- Y7MnIn8Te16 (R-3m), (0001) surface: DFT-r2SCAN γ_surf 0.16 J m-2
- La6UO12 (R-3): DFT-r2SCAN shear modulus 53 GPa, Young's modulus E 140 GPa
- B1 Pd2 (Pnnm), (110) surface: DFT-r2SCAN γ_surf 1.46 J m-2
- WTe3O12 (P-1): DFT-r2SCAN mass density 6.68 g/cc, energy relative to competing phases 12 meV/atom, E_coh per atom 4.32 eV/atom
- Ca1 S3 (P-42_1m): DFT-r2SCAN mass density 2.75 g/cc, energy relative to competing phases 153 meV/atom, E_coh per atom 3.81 eV/atom
- NdGaTe2 (R-3m): DFT-HSE06 (remark: 4f levels left out) calculated direct band gap 1.47 eV, calculated band gap with SOC 0.34 eV
- rhombohedral BaTiO3: DFT-r2SCAN average volume per atom 13.0 Å3/atom; vs experiment: volume = 12.83 Å³/atom (diffraction)
- Ga2 O6 Se1 (P4_2/mnm): the study of doping limits (r2SCAN+rVV10, against HSE06's band edges) p-type Fermi level limit above Ev 0.60 eV, EC − EF at the n-type doping limit -0.31 eV